{"formula": "rhombohedral CrF₆ (chromium hexafluoride)", "sg": "R-3, rhombohedral", "case": "+0.75% biaxial strain in the (11-20) plane", "xc": "rev-vdW-DF2", "remark": "doubtful: two programs disagree under rev-vdW-DF2", "volume [Å³/atom]": 12.8}
{"formula": "trigonal ScGe₂SbTe₅", "sg": "P3m1, trigonal", "case": "-1% biaxial strain in the (0001) plane", "xc": "rev-vdW-DF2", "energy relative to the unstrained cell [meV/atom]": 1.582, "mean in-plane stress, positive in tension [GPa]": -0.848}
{"formula": "tetragonal Hg₂Zn₅S₇", "sg": "I-4m2, tetragonal", "xc": "r2SCAN", "remark": "without LO-TO splitting", "highest zone-center phonon frequency [cm-1]": 326}
{"formula": "tetragonal Pb₂HfNbO₆", "sg": "P4/mmm, tetragonal", "case": "P4/mmm order with 67% unlike pairs", "xc": "HSE06", "density of states within about 0.4 eV of the Fermi level [states/eV per atom]": 0.369}
{"formula": "tetragonal Pd₃FePt₄", "sg": "P4/mmm, tetragonal", "xc": "HISS", "net magnetic moment [μB/atom]": 0.22}
{"formula": "tetragonal TiMnCo₄Pb₂", "sg": "P4/nmm, tetragonal", "xc": "r2SCAN", "net magnetic moment [μB/atom]": 0.91}
{"formula": "SrAuO2", "sg": "C2/m", "case": "-1.5% uniaxial strain along [010]", "xc": "mBJ", "remark": "doubtful", "mean electron effective mass [m_e]": 1.35}
{"formula": "triclinic C₈H₉IN₂O₃", "sg": "P-1, triclinic", "xc": "rVV10", "remark": "doubtful", "mean electron effective mass [m_e]": 3.19}
{"formula": "trigonal Ti₅Cu₃Al₂", "sg": "P3m1, trigonal", "xc": "EAM (force field)", "elastic constant C44 [GPa]": 27.33, "Poisson's ratio (Hill average)": 0.346, "longitudinal speed of sound in a polycrystal [km/s]": 5.115, "transverse speed of sound in a polycrystal [km/s]": 2.483, "elastic Debye temperature [K]": 329.1}
{"formula": "monoclinic CdGeBr₄", "sg": "C2/m, monoclinic", "xc": "rev-vdW-DF2", "mean electron effective mass [m_e]": 0.44}
{"formula": "tetragonal Rb₂TeCl₄I₂", "sg": "I4/m, tetragonal", "case": "on the lattice of Cs2TeCl4I2", "xc": "r2SCAN", "bulk modulus [GPa]": 7}
{"formula": "hexagonal Mg₂ZnBN₃", "sg": "P6₃/mmc, hexagonal", "case": "-1.5% biaxial strain in the (0001) plane", "xc": "MN12-L", "theoretical smallest direct gap [eV]": 0.960}
{"formula": "tetragonal CaCoSn₂", "sg": "P4/nmm, tetragonal", "case": "at 6 GPa", "xc": "r2SCAN", "volume [Å³/atom]": 20.8}
{"formula": "Sr3PtAl2InPb2", "sg": "Amm2", "xc": "LAK", "density of states within about 0.2 eV of the Fermi level [states/eV per atom]": 0.365}
{"formula": "cubic Zr₄Ni₅Ag₃Sn₄", "sg": "P-43m, cubic", "xc": "PET-OMat-S (machine-learned potential)", "bulk modulus [GPa]": 126}
{"formula": "hexagonal Pd₂Si (palladium silicide)", "sg": "P6₃/mmc, hexagonal", "xc": "r2SCAN", "volume [Å³/atom]": 14.2, "measured": "Pd2Si (P-62m): volume 13.94 Å³/atom (diffraction)"}
{"formula": "MgPd5Cd2", "sg": "I4/mmm", "case": "on the lattice of MgPd5Zn2", "xc": "r2SCAN", "mean distance to the nearest neighbour [Å]": 2.668, "mean distance from the Cd site to its 12 nearest neighbours [Å]": 2.779}
{"formula": "cubic Co₇Sn", "sg": "Fm-3m, cubic", "xc": "PBEsol", "volume [Å³/atom]": 11.5}
{"formula": "monoclinic Pd₅S", "sg": "C2/m, monoclinic", "xc": "mBEEF", "theoretical band gap [eV]": 0.00}
{"formula": "Na5CuAs2", "sg": "R-3m", "xc": "r2SCAN", "mean electron effective mass [m_e]": 0.18}
{"formula": "orthorhombic SrZn₂O₃", "sg": "Immm, orthorhombic", "xc": "r2SCAN", "formation energy [eV/atom]": -2.06}
{"formula": "tetragonal Ag₄WO₅", "sg": "I4/m, tetragonal", "case": "-1% biaxial strain in the (001) plane", "xc": "PBEsol", "energy relative to the unstrained cell [meV/atom]": 1.739, "mean in-plane stress, positive in tension [GPa]": -1.698}
{"formula": "orthorhombic H₄Hg₂N₂BrCl", "sg": "Pmm2, orthorhombic", "xc": "r2SCAN+D3(BJ)", "volume [Å³/atom]": 15.8}
{"formula": "monoclinic WTi₂Ge₂Si₄", "sg": "C2/m, monoclinic", "case": "on the lattice of WMo2Ge2Si4", "xc": "MS-B86bl", "density of states within about 0.2 eV of the Fermi level [states/eV per atom]": 0.411}
{"formula": "PbHg3S4", "sg": "P-43m", "xc": "PBEsol", "remark": "without LO-TO splitting", "highest zone-center phonon frequency [cm-1]": 263}
{"formula": "triclinic GeH₃F₂NOS", "sg": "P-1, triclinic", "case": "at 0.5 GPa", "xc": "HSE06+D3", "remark": "doubtful", "hole mass (harmonic mean over directions) [m_e]": 3.856}
{"formula": "orthorhombic Sc₂TaFe₂", "sg": "Cmmm, orthorhombic", "xc": "r2SCAN", "volume [Å³/atom]": 17.2}
{"formula": "rhombohedral SrGaB₂O₆", "sg": "R-3, rhombohedral", "xc": "r2SCAN", "volume [Å³/atom]": 11.4}
{"formula": "orthorhombic NbW₂CN₂", "sg": "Amm2, orthorhombic", "case": "-1% uniaxial strain along [100]", "xc": "r2SCAN", "volume [Å³/atom]": 10.4}
{"formula": "trigonal LiIrS₂", "sg": "P-3m1, trigonal", "xc": "HISS", "elastic constant C13 [GPa]": 40.68, "elastic constant C33 [GPa]": 96.23, "elastic constant C44 [GPa]": 30.59, "Poisson's ratio (Hill average)": 0.265, "longitudinal speed of sound in a polycrystal [km/s]": 4.654, "transverse speed of sound in a polycrystal [km/s]": 2.632}
{"formula": "monoclinic Fe₂Pd₈Pt", "sg": "C2/m, monoclinic", "xc": "PBEsol", "density of states within about 0.4 eV of the Fermi level [states/eV per atom]": 0.999, "spin polarisation near the Fermi level [%]": -26.09, "largest spin moment on one atom [μB]": 3.200}
{"formula": "tetragonal AuAlS₂", "sg": "I-42d, tetragonal", "xc": "PET-OMat-S (machine-learned potential)", "volume [Å³/atom]": 21.3}